NbVCo2Ge2 (Pm, no. 6), neutral antisite Nb on the vanadium sublattice (Nb_V) (site 2 of 4), 48-atom cell by r2SCAN+rVV10 → computed largest spacing between adjacent energy levels near the Fermi level 0.994 eV, computed occupied-unoccupied gap 0.994 eV
InAlP2 (Cm, no. 8), neutral antisite P on the In sublattice (PIn) (site 1 of 3), 36-atom cell by evGW@r2SCAN (remark: doubtful) → computed largest spacing between adjacent energy levels near the Fermi level 1.146 eV; vs measured: In0.5Al0.5P (zincblende random alloy, F-43m): smallest direct gap = 2.6 eV (film, low-temperature optical absorption)
ZnPSeS2, nanosheet by DFT-HSE06 → computed largest spacing between adjacent energy levels near the Fermi level 3.019 eV, computed occupied-unoccupied gap 3.019 eV
MgHgZn4Te6 (P3m1, no. 156), Au dopant on a Mg site (AuMg), 1 in 4 by DFT-HSE06 (remark: doubtful: the run may have ended in a false, metastable or unconverged electronic or spin state) → computed largest spacing between adjacent energy levels near the Fermi level 1.291 eV, total magnetic moment per cell 0.000 μB, largest on-site spin moment 0.044 μB
MgZn5S5Se (Pm, no. 6) by DFT (LDA) → computed largest spacing between adjacent energy levels near the Fermi level 1.812 eV, computed occupied-unoccupied gap 1.812 eV
Ga5NPAs3 (Cm, no. 8), neutral Ga vacancy (VGa) (site 2 of 5), 30-atom cell by DFT-HSE06 → computed largest spacing between adjacent energy levels near the Fermi level 0.281 eV, computed occupied-unoccupied gap 0.000 eV
GeSb2Te4 (GST124) (R3m, no. 160), vanadium dopant on a Sb site (site 2 of 2), 1 in 8 by MN15 (remark: doubtful: the moment doesn't fit the electron count, so bands are partly filled on this k-mesh) → computed largest spacing between adjacent energy levels near the Fermi level 0.463 eV, computed occupied-unoccupied gap 0.000 eV, total magnetic moment per cell 2.5 μB, largest on-site spin moment 2.659 μB
RbSbS2 (P-1, no. 2) by DSH → computed largest spacing between adjacent energy levels near the Fermi level 3.282 eV, computed occupied-unoccupied gap 3.282 eV
AgAlO2 (P63/mmc), Nb substituting for Al, 1 in 8 by DFT-HSE06 (remark: doubtful) → computed largest spacing between adjacent energy levels near the Fermi level 1.249 eV; vs measured: AgAlO2 (Pna21): optical gap = 2.95 eV (at an unstated temperature, on a powder)
Ga2AlNP2 (Cm) by r2SCAN-L → computed largest spacing between adjacent energy levels near the Fermi level 0.229 eV, computed occupied-unoccupied gap 0.229 eV
SrBi2HfO6 (R3, no. 146), Sb dopant on a Bi site (SbBi) (site 2 of 2), 1 in 6 by DFT-HSE06 → computed largest spacing between adjacent energy levels near the Fermi level 4.082 eV, computed occupied-unoccupied gap 4.082 eV
Ti5Pt3Ni2Ge5 (C2, no. 5), neutral Ge vacancy (VGe) (site 3 of 3), 30-atom cell by DFT-r2SCAN → computed largest spacing between adjacent energy levels near the Fermi level 0.270 eV, computed occupied-unoccupied gap 0.270 eV
PbSeO4 (lead selenate) (P2_1/c, no. 14), neutral Pb vacancy (VPb), 24-atom cell by DFT-HSE06 → computed largest spacing between adjacent energy levels near the Fermi level 2.686 eV, computed occupied-unoccupied gap 1.538 eV; vs measured: undoped PbSeO4 (P21/c): band gap = 4.3 eV (powder, diffuse reflectance)
HgMnO3 (R-3, no. 148), neutral Hg vacancy (VHg), 40-atom cell by PBE0 → computed largest spacing between adjacent energy levels near the Fermi level 1.925 eV, computed occupied-unoccupied gap 1.114 eV, total magnetic moment per cell 2 μB, largest on-site spin moment 2.775 μB
CaMnF5 (C2/c, no. 15), Zn dopant on a Mn site (ZnMn), 1 in 4 by r2SCAN+rVV10 (remark: not the ground state) → computed largest spacing between adjacent energy levels near the Fermi level 0.677 eV, computed occupied-unoccupied gap 0.174 eV
In2Ga2STe5 (Cm, no. 8), neutral antisite S on the Te sublattice (STe) (next to 1 Ga and 2 In), 30-atom cell by LC-ωPBE (remark: doubtful) → computed largest spacing between adjacent energy levels near the Fermi level 5.351 eV, computed occupied-unoccupied gap 5.351 eV